{"formula": "Ni3Mo4O15", "sg": "P-1, #2", "xc": "r2SCAN+U+rVV10", "volume [Å³/atom]": 11.1}
{"formula": "Cu2S", "sg": "Fm-3m", "xc": "r2SCAN", "formation energy [eV/atom]": -0.12, "expt.": "Cu2S (chalcocite, P21/c): formation enthalpy = -79.5 kJ/mol, or -0.275 eV/atom (298.15 K)"}
{"formula": "Ti2Cu2GeSi", "sg": "I4mm, #107", "xc": "r2SCAN", "shear modulus [GPa]": 89, "Young's modulus [GPa]": 223}
{"formula": "CaTh3CN3", "sg": "Pm-3m, #221", "xc": "HSEsol", "magnetic moment [μB/atom]": 0.00}
{"formula": "Ni2InO4", "sg": "Fd-3m, #227", "xc": "r2SCAN", "density [g/cm³]": 6.43, "energy above competing phases [meV/atom]": 63, "cohesive energy [eV/atom]": 4.63, "states at Fermi level [per eV per atom]": 0.45}
{"formula": "NH4Mo5S10·2NH3", "sg": "Pm, #6", "xc": "r2SCAN+rVV10", "remark": "the magnetic order is undecided", "largest atomic moment [μB]": 0.06, "magnetisation [T]": 0.01, "size of the spin polarisation at Fermi level [%]": 19}
{"formula": "LiLuO2", "sg": "I41/amd", "xc": "HSE06", "calculated band gap [eV]": 5.90}
{"formula": "Pb2Ti3O8", "sg": "R-3m, #166", "xc": "HSE06", "calculated band gap [eV]": 3.20}
{"formula": "Y2Ir2Se", "sg": "I4/mmm", "xc": "r2SCAN", "volume [Å³/atom]": 21.6}
{"formula": "Ti4Co9Al3", "sg": "I4/mmm, #139", "xc": "r2SCAN", "volume [Å³/atom]": 12.3}
{"formula": "Hg3Bi2Sb2", "sg": "R3m, #160", "xc": "r2SCAN+D4", "calculated band gap [eV]": 0.00}
{"formula": "WSi7Se8S7F", "sg": "P1, #1", "case": "(1 1 0) surface plane", "xc": "r2SCAN+rVV10", "remark": "may be polar", "surface energy [J/m2]": 0.48}
{"formula": "VFePt2", "sg": "P4/mmm, #123", "case": "Va_Fe^{×}", "xc": "r2SCAN", "change of the net moment by a vacancy [μB]": -2.98}
{"formula": "KNaMgSnSe4", "sg": "I-4, #82", "xc": "r2SCAN+rVV10", "shear modulus [GPa]": 10, "Young's modulus [GPa]": 26}
{"formula": "Cu2GaAlTe4", "sg": "I-4, #82", "xc": "DD-r2SCANH with spin-orbit coupling", "calculated band gap [eV]": 1.33, "expt.": "Cu2GaAlTe4 (alloy, I-42d): band gap = 1.42 eV (nanostructure)"}
{"formula": "Al4SnO8", "sg": "P-1, #2", "xc": "r2SCAN", "bulk modulus [GPa]": 160}